Simulation summary

Task: estimate the r2SCAN result for ScNiPd (C2/m).
Answer: ΔHf -0.60 eV/atom

Task: estimate the r2SCAN+rVV10 result for Sr2ZnBiSb (P21/m).
Answer: ΔHf -0.92 eV/atom

Task: estimate the r2SCAN result for SrRh6Ge3Si (P-6m2).
Answer: ΔHf -0.77 eV/atom

Q: What does r2SCAN give for HoTmO2(CN2) (P3m1)?
A: The ΔHf is -2.46 eV/atom.

Task: estimate the r2SCAN+rVV10 result for CHF2KO4S2 (P2_1/c).
Answer: ΔHf -1.34 eV/atom

Task: estimate the r2SCAN+rVV10 result for Sn3Se2S (P-3m1).
Answer: ΔHf -0.43 eV/atom

Task: estimate the r2SCAN+rVV10 result for Ba8PdO2 (C2/m).
Answer: ΔHf -1.13 eV/atom

Q: What does r2SCAN give for KSF5 (Pnma)?
A: The ΔHf is -2.13 eV/atom.

Q: What does r2SCAN+rVV10 give for C13H17BrO3 (P21)?
A: The ΔHf is -0.22 eV/atom.

Q: What does r2SCAN give for Ba2Zn15In2 (R-3m)?
A: The ΔHf is -0.16 eV/atom.

Q: What does r2SCAN give for CoSi2 (cobalt disilicide) (Cmce)?
A: The ΔHf is -0.34 eV/atom.
When CoSi2 (Fm-3m) is measured, the formation enthalpy is -98.7 kJ/mol (powder, 298 K, Knudsen effusion mass spectrometry).

Task: estimate the r2SCAN+rVV10 result for FrSnBr3 (Pm-3m).
Answer: ΔHf -1.34 eV/atom

Task: estimate the r2SCAN result for YSc2Cu2 (P4/mbm).
Answer: ΔHf -0.12 eV/atom

Q: What does r2SCAN+rVV10 give for SrAgNpTe3 (P2_1/m)?
A: The ΔHf is -1.27 eV/atom.

Q: What does r2SCAN give for La2ZnGa2 (C2/m)?
A: The ΔHf is -0.64 eV/atom.

Q: What does r2SCAN+rVV10 give for Tl5NpS4 (C2/m)?
A: The ΔHf is -0.83 eV/atom.